crystal	symmetry	method	remark	formation energy [eV/atom]	lab value
CaMgC3	Pmn21	PET-MAD-S 1.6 (machine-learned potential)	-	-0.13	-
LaYFe2Ge2Si4	Amm2, No. 38	SevenNet-l3i5 (machine-learned potential)	-	-0.58	-
CaGaInS4	P4/nbm, No. 125	r2SCAN	-	-1.19	-
Y5Sc3O4	C2, No. 5	LDA	doubtful: it includes the strain energy of another functional's geometry	-2.19	-
Zr3Ga	P63/mmc	WC	-	-0.34	-
CsBrI2	R-3m, No. 166	vdW-DF-cx	-	-1.35	-
LaPdSi	P-6m2	PBEsol	-	-0.92	-
Ca2PdCuN2	Pmmm, No. 47	PBEsol	doubtful: it relaxed to a cell whose proportions differ from the given one's by over 8%	-0.61	-
YPt5Te	P4/mmm, No. 123	LDA	-	-0.61	-
ZrTiVN3	Imm2, No. 44	AM05	doubtful: it includes the strain energy of another functional's geometry	-1.76	-
SrMg4Sc	F-43m, No. 216	WC	-	-0.02	-
Li2BaCaAs2	P-3m1	r2SCAN+SOC	-	-1.21	-
ordered PbS0.25Se0.25Te0.5	R3m, No. 160	BLYP	-	-0.53	-
Cd4PbS3Te2	R3m, No. 160	PBEsol	-	-0.42	-
ordered AgI0.25Cl0.75	Pm-3m, No. 221	vdW-DF-cx	doubtful: it includes the strain energy of another functional's geometry	-0.44	-
Cu3Pt	I4/mmm, No. 139	r2SCAN-L	-	-0.13	Cu3Pt (Pm-3m): formation enthalpy = -43.2 kJ/mol